Computed values

Crystal & Symmetry & System & Theory & V/N [Å3/atom] & experimental value \\
\hline
Al2In2NP3 & No. 25 & -3% strain applied along the [010] axis & PET-OMAD-S (machine-learned potential) & 20 & - \\
Nb3Se2Te4 & P3m1 & at 4 GPa & DFT (LDA) & 22 & - \\
In2Al3As3P2 & Imm2 & - & DFT-r2SCAN & 24 & - \\
InLaSi2 & No. 164 & (11-20) plane strained biaxially by -3% & PET-OMAD-S (machine-learned potential) & 22 & - \\
Al6Ru3Ti2Hf & No. 44 & - & DFT-HSE06 & 15 & - \\
ordered Ge0.25Sn0.75O2 & No. 12 & - & PET-OMAD-S (machine-learned potential) & 11 & - \\
CdSiPBi & I212121 & - & PET-OMat-S (machine-learned potential) & 28 & - \\
ordered In0.75Al0.25As & No. 121 & - & PET-OMAD-S (machine-learned potential) & 27 & - \\
Nb2Ba2O7 & No. 12 & under 8 GPa pressure & DFT (LDA) & 14 & - \\
Na3H2At & No. 139 & - & rev-vdW-DF2 & 22 & - \\
AlCuNi2 & No. 139 & (001) plane strained biaxially by -1% & DFT (LDA) & 11 & - \\
Ni3Sc5 & No. 123 & - & DFT-r2SCAN & 18 & - \\
α-ThSi2-type LaGe2 & No. 141 & - & PET-MAD-S 1.6 (machine-learned potential) & 24 & - \\
MgAgNaSiTe4 & No. 82 & - & DFT-r2SCAN & 33 & - \\
ZrSe2S6 & No. 12 & - & r²SCAN+D3(BJ) & 22 & - \\
ordered Sc0.75Al0.25N & No. 139 & (001) plane strained biaxially by +1% & DFT-r2SCAN & 11 & - \\
ordered Si0.1Ge0.9 & No. 119 & -1.6% strain applied along the [110] axis & DFT-r2SCAN & 22 & - \\
pirquitasite (SnZnAg2S4) & No. 82 & - & ωB97X & 24 & - \\
TlPF6 & No. 166 & - & optB88-vdW & 15 & TlPF6 (Pa-3): volume = 15.64 Å³/atom (diffraction) \\
CdAs2O6 & No. 162 & - & r²SCAN-L & 11 & volume = 10.91 Å³/atom (293 K, diffraction) \\
ilmenite-type CaPbO3 & R-3 & - & DFT-PBEsol & 14 & - \\
Na2LiInBr2Cl4 & P1 & -0.8% uniaxial strain along [100] & DFT-r2SCAN & 26 & - \\
SiH3Cl & Cmc21 & at 4 GPa & rVV10 & 12 & - \\
LiSO3F & No. 12 & - & rVV10 & 13 & volume = 13.50 Å³/atom (diffraction) \\